Simulation summary

We ran DFT (PBEsol) on zincblende Si0.5Ge0.5(1 1 0) (hydrogen-terminated film, 9.9 Å thick) and found that its EA is 3.47 eV.
We ran PBE0@PBE on trigonal Ga2AlN3(11-20) in P3m1 (thickness t = 4.7 Å) and found that its EA is 3.42 eV.
We ran DFT (PBEsol) on the (10-10) surface of Pb2SSe in R-3m (6.1 Å film) and found that its EA is 4.23 eV.
We ran PBE+D3 on a sheet of tetragonal SnO (layer count 3) and found that its EA is 3.81 eV. Experimentally, SnO (P4/nmm) has an electron affinity of 3.8 eV (printed film about 4 nm thick, UPS).
When tetragonal ordered Mg0.2Zn0.8O(1 0 0) in I-4 (thickness t = 14.4 Å) is calculated with DFT (PBE), the EA is 4.53 eV. Experiment gives Mg0.2Zn0.8O (P63mc) an electron affinity of 3.7 eV (film, UPS and UV-vis Tauc gap).
When rhombohedral ordered CdS0.8Se0.2(11-20) in R3m (thickness t = 8.3 Å) is calculated with DFT (r2SCAN), the EA is 4.18 eV.
When a sheet of trigonal Ge2Bi2Se5 in P-3m1 (1 monolayer) is calculated with r2SCAN+rVV10, the EA is 4.77 eV.
When rhombohedral ordered Sn0.5Ge0.5(0001) in R-3m (hydrogen-terminated film, 21.5 Å thick) is calculated with DFT (PBE), the EA is 4.60 eV.